DFT results

compound  space group  system  theory  remark  highest zone-center phonon [cm-1]  experiment
MoW2Ta3  Cmmm  -  EAM (force field)  without LO-TO splitting  220  -
YLaBa8N10  P4  -  MACE-MPA-0 (machine-learned potential)  without LO-TO splitting  322  -
C2H4O2SSe  Pc  at 6 GPa  r2SCAN+D3(BJ)  without LO-TO splitting  3257  -
Al2CaAs2  R-3m  -  PET-OMat-S (machine-learned potential)  without LO-TO splitting  415  -
AgScSi  P-62m  -  MACE-MPA-0 (machine-learned potential)  without LO-TO splitting  299  -
MnIr8  I4/mmm  -  PET-OMat-S (machine-learned potential)  without LO-TO splitting  204  -
Mo15Nb  Pm-3m  -  DFT-PBEsol  without LO-TO splitting  274  -
In2HgPt3  P4/mmm  -  PET-MAD-S 1.6 (machine-learned potential)  without LO-TO splitting  159  -
W5Ta  C2/m  -  HSE12s  without LO-TO splitting  232  -
CoSr2H5  I4mm  -  DFT-PBEsol  without LO-TO splitting  1715  -
urea (CH4N2O)  P-421m  at 4 GPa  HSE06+D3  without LO-TO splitting  3634  CH4N2O (P-421m): highest zone-centre phonon 3453 cm⁻¹ (film, FTIR transmission)
MoP  P63/mmc  +1% biaxial strain in the (0001) plane  DFT (r2SCAN)  without LO-TO splitting  451  unstrained MoP (P-6m2): highest zone-centre phonon 409 cm⁻¹ (single crystal, Raman at room temperature)
Zr3Sc2N4  P-3m1  -  SevenNet-0 (machine-learned potential)  without LO-TO splitting  605  -
SnNb3C  Cmcm  -  PET-MAD-S 1.6 (machine-learned potential)  without LO-TO splitting  625  -
Hf3Ru4Ge4  Immm  -  PET-OMat-S (machine-learned potential)  without LO-TO splitting  300  -
Mg4CdO5  I4/mmm  -  SevenNet-0 (machine-learned potential)  without LO-TO splitting  591  -